Computed values

r2SCAN run on Cu3 Ni1 Te4 in P-43m, cubic finished: calculated density = 6.585 g/cm^3, average distance from each atom to its closest neighbor = 2.528 Å, lattice constant a = 5.765 Å, average Ni-site bond length (10 nearest neighbors) = 2.758 Å
LAK run on stibivanite (Sb2VO5) in C2/c, spins alternating (001) planes finished: magnetization M = 0.00 μB/atom
HISS run on B1 Ga2 In1 Sb4 in R3m, rhombohedral, at 4 GPa finished: calculated band gap Eg = 0.00 eV
MACE-MPA-0 (machine-learned potential) run on Co3 Y1 Zr2 in P4/mmm, tetragonal finished: bulk modulus B0 = 111 GPa
SCAN+rVV10 run on Mn2 Ti1 in Fd-3m, cubic, all spins aligned parallel finished: calculated band gap Eg = 0.00 eV
PET-OMAD-S (machine-learned potential) run on K1 N2 Sb1 in Fd-3m, cubic (remark: without LO-TO splitting) finished: highest-frequency Γ mode without LO–TO splitting = 1027 cm^-1
r2SCAN run on titanium(II) sulfide in P-6m2, hexagonal, at 4 GPa finished: volume change = -2.531 %
PBEsol run on CaC2 in I4/mmm, +1.5% biaxial strain in the (001) plane finished: static k value = 10.8
PBEsol run on NiPd3InSn in P3m1 finished: electronic DOS in a window of about ±0.2 eV centered on the Fermi energy = 0.472 states/eV per atom
PBEsol run on paramelaconite (Cu4O3) finished: magnetization M = 0.13 μB/atom
LDA run on O6 Ti2 W1 in C2, monoclinic (remark: doubtful: it includes the strain energy of another functional's geometry) finished: E_f = -2.66 eV atom⁻¹
PET-OMAD-S (machine-learned potential) run on Ba1 Ge1 Na2 S1 Se3 in Cm, monoclinic finished: V/N = 25.7 Å3/atom
WC run on TaCr2Ga in P4/mmm finished: electronic DOS in a window of about ±0.2 eV centered on the Fermi energy = 1.047 states/eV per atom, Fermi velocity averaged over the Fermi surface = 2.432 10⁵ m/s, spin polarization near the Fermi level = 37.98 %, maximum atom-resolved spin moment = 1.131 μB
PBEsol run on Bi1 K2 O4 Sb1 in C2, monoclinic finished: hole conductivity effective mass (directional harmonic mean) = 1.467 mₑ
PBEsol+DMFT run on Ga1 Hf4 Mn1 in P4/mcc, tetragonal finished: largest long-lived d-shell local moment in the paramagnetic state = 0.429 μB, largest instantaneous d-shell magnetic moment = 1.988 μB, m*/m_band = 1.133
vdW-DF3-opt1 run on Au1 Cu4 Ir1 in Pmmm, orthorhombic finished: V/N = 13.0 Å3/atom
PBEsol run on monoclinic NbTe2 in C2/m, -1% biaxial strain in the (100) plane finished: V/N = 24.8 Å3/atom [expt.: unstrained NbTe2 (C2/m): volume 26.20 Å³/atom (diffraction)]
RPA@r2SCAN run on As1 B3 N2 in Fmm2, orthorhombic finished: E_f = -0.25 eV atom⁻¹
LAK run on ordered OsSbTe0.5S0.5 in P-1, triclinic, -3.6% [010] uniaxial strain finished: calculated minimum direct energy gap = 1.065 eV
PET-OMat-S (machine-learned potential) run on C5 Cr1 Si3 Ta1 in P3m1, trigonal finished: bulk modulus B0 = 183 GPa
GFN1-xTB (tight binding) run on HfTi3Se8 in C2/m (remark: doubtful: it relaxed to a cell whose proportions differ from the given one's by over 8%) finished: electronic DOS in a window of about ±0.4 eV centered on the Fermi energy = 1.636 states/eV per atom
r2SCAN run on Ca1 Fe1 O6 Sb2 in R3, rhombohedral finished: calculated band gap Eg = 0.00 eV
r2SCAN run on Cr1 N5 Ta3 Zr1 in R3m, rhombohedral finished: V/N = 10.6 Å3/atom
HISS+SOC run on Ca1 Co2 Si2 in I4/mmm, tetragonal finished: V/N = 14.5 Å3/atom